Simulation summary

Q: What does MS2 give for C₃NbTaW (space group #156) (remark: doubtful: it includes the strain energy of another functional's geometry)?
A: The enthalpy of formation is -0.29 eV per atom.

Task: estimate the MACE-MPA-0 (machine-learned potential) result for GeSb (space group #225).
Answer: enthalpy of formation 0.13 eV per atom

Task: estimate the PET-OMat-S (machine-learned potential) result for CGe₃Si₂Sn₂ (space group #160).
Answer: enthalpy of formation 0.50 eV per atom

Q: What does PW91 give for NbO₄W (space group #65) (remark: doubtful: it includes the strain energy of another functional's geometry)?
A: The enthalpy of formation is -2.28 eV per atom.

Q: What does GGA-PBEsol give for MnNi₃ (space group #47) (remark: doubtful: it includes the strain energy of another functional's geometry)?
A: The enthalpy of formation is 0.01 eV per atom.

Q: What does DFT-LDA give for InN₃ScY (space group #44)?
A: The enthalpy of formation is -1.43 eV per atom.

Task: estimate the DFT-LDA result for GeSi4C5 (space group R3m) (remark: doubtful: it includes the strain energy of another functional's geometry).
Answer: enthalpy of formation -0.13 eV per atom

Task: estimate the GGA-PBEsol result for LaNbO₈Si₂ (space group #119) (remark: doubtful: it includes the strain energy of another functional's geometry).
Answer: enthalpy of formation -2.86 eV per atom

Task: estimate the r²SCAN+D3(BJ) result for MoSTe (space group #160).
Answer: enthalpy of formation -0.63 eV per atom

Q: What does SevenNet-0 (machine-learned potential) give for S₂Se₄Sn₃ (space group #156) (remark: doubtful: it includes the strain energy of another functional's geometry)?
A: The enthalpy of formation is -0.35 eV per atom.

Q: What does r²SCAN+rVV10 give for Si6C5Ge (space group P3m1) (remark: doubtful: it includes the strain energy of another functional's geometry)?
A: The enthalpy of formation is -0.10 eV per atom.

Task: estimate the r²SCAN result for InMnO3 (space group Pnma) (remark: doubtful: it includes the strain energy of another functional's geometry).
Answer: enthalpy of formation -1.91 eV per atom

Q: What does LAK give for B2 MgAg (space group Pm-3m)?
A: The enthalpy of formation is -0.10 eV per atom.
Experimentally, it has a formation enthalpy of -36.9 kJ/mol (at 273 K, by solution calorimetry).

Task: estimate the PET-OMat-S+D3(BJ) (machine-learned potential) result for Ga3Al3As2PSb3 (space group P31c).
Answer: enthalpy of formation -0.20 eV per atom

Q: What does r²SCAN give for NbO₈Ta₂W (space group #2) (remark: doubtful: it includes the strain energy of another functional's geometry)?
A: The enthalpy of formation is -2.59 eV per atom.

Task: estimate the AM05 result for Lu6AuCd (space group Pm-3) (remark: doubtful: it includes the strain energy of another functional's geometry).
Answer: enthalpy of formation -0.09 eV per atom

Q: What does GGA-PBE give for NbP (space group #225) (remark: doubtful: differences from other cells or methods may come from unequal k-meshes, smearings or other settings)?
A: The enthalpy of formation is -0.65 eV per atom.

Task: estimate the GGA-PBEsol result for B35 FeGe (magnetic ordering: ferromagnetic).
Answer: enthalpy of formation -0.20 eV per atom

Task: estimate the GGA-PBEsol result for BiN₄O₄Ta₃ (space group #8).
Answer: enthalpy of formation -1.42 eV per atom

Q: What does GGA-PBE give for CaMgOS (space group #47)?
A: The enthalpy of formation is -1.83 eV per atom.

Q: What does GGA-PBEsol give for Pb3HfTi2O9 (space group P-3m1)?
A: The enthalpy of formation is -2.48 eV per atom.

Task: estimate the PBE+D3(BJ) result for HfSSe (space group #187).
Answer: enthalpy of formation -1.32 eV per atom

Task: estimate the PET-OMat-S (machine-learned potential) result for Co₃IrSi₄ (space group #146).
Answer: enthalpy of formation -0.59 eV per atom

Q: What does PBE+U give for Co₂CsF₈Rb (space group #129)?
A: The enthalpy of formation is -2.57 eV per atom.

Task: estimate the PET-OMat-S (machine-learned potential) result for Al4N2PAs (space group Pm).
Answer: enthalpy of formation -0.62 eV per atom

Q: What does MACE-MPA-0 (machine-learned potential) give for KO₆Ru₂Sc (space group #123)?
A: The enthalpy of formation is -1.57 eV per atom.

Q: What does TPSS give for Zr10AlPb6Sn (space group P-31m)?
A: The enthalpy of formation is -0.41 eV per atom.

Q: What does PET-OMAD-S (machine-learned potential) give for GeSiW (space group #26)?
A: The enthalpy of formation is -0.22 eV per atom.

Task: estimate the r²SCAN result for YC6 (space group Pm-3m).
Answer: enthalpy of formation 2.08 eV per atom

Task: estimate the SevenNet-l3i5 (machine-learned potential) result for MnFe5Co (space group Cm).
Answer: enthalpy of formation -0.04 eV per atom

Q: What does GGA-PBEsol give for InBSb2 (space group P-4m2)?
A: The enthalpy of formation is 0.40 eV per atom.

Task: estimate the SCAN result for HfPtS₄ (space group #10) (remark: doubtful: it includes the strain energy of another functional's geometry).
Answer: enthalpy of formation -1.08 eV per atom